Computed values

Formula & Space group & System & observed & Method & Remark & Result \\
\hline
BiFe$_2$AlO$_6$ & R3 & [1$\bar{1}$00], [0001] shear strain component = +3.6% & - & PBEsol+U & - & maximum local spin moment 4.277 μB \\
CrN & I4/mmm & +2% uniaxial strain along [001] & unstrained CrN (phase not stated): ordered moment 2.4 μB (for Cr, 77 K) & PBEsol & - & maximum local spin moment 2.179 μB; total energy per atom referenced to zero strain 5.794 meV atom⁻¹; uniaxial normal stress (compression negative) 10.89 GPa \\
VO$_2$ & Fm$\bar{3}$m & - & - & HSEsol & - & maximum local spin moment 1.054 μB \\
La$_2$ScFeO$_6$ & R$\bar{3}$ & P = 20 GPa & - & PBE & - & maximum local spin moment 0.876 μB \\
CuIn2SnO6 & P-6m2 & at 5 GPa & - & r2SCAN & - & maximum local spin moment 0.712 μB \\
NiSnBr$_6$ & R3 & - & - & LDA & - & maximum local spin moment 1.335 μB \\
Ba2ZnOsO6 & Fm-3m & at 3 GPa & - & HSE03 & - & maximum local spin moment 0.933 μB \\
alpha-Cr$_2$O$_3$ & - & +1% (0001) biaxial strain & unstrained Cr2O3 (R-3c): ordered moment 2.48 μB (for Cr, spherical neutron polarimetry) & LAK & - & maximum local spin moment 2.779 μB \\
Cr$_2$Te$_3$ & R$\bar{3}$ & +3.6% uniaxial strain parallel to [0001] & unstrained Cr2Te3 (trigonal, Cr-deficient NiAs-type, P-31c): ordered moment 2.6 μB (for Cr, neutron diffraction) & r²SCAN+rVV10 & - & maximum local spin moment 3.065 μB \\
Cu$_2$FeSiTe$_4$ & Fmm2 & +1.6% (001) biaxial strain & - & mBJ & - & maximum local spin moment 3.187 μB \\
Ni4TiPbO8 & F-43m & - & - & HSE06 & not the ground state & maximum local spin moment 1.677 μB \\
Ba$_2$FeTaO$_6$ & P4/mmm & [001], [110] shear strain component = +4.5% & - & HSE06 & - & maximum local spin moment 4.233 μB \\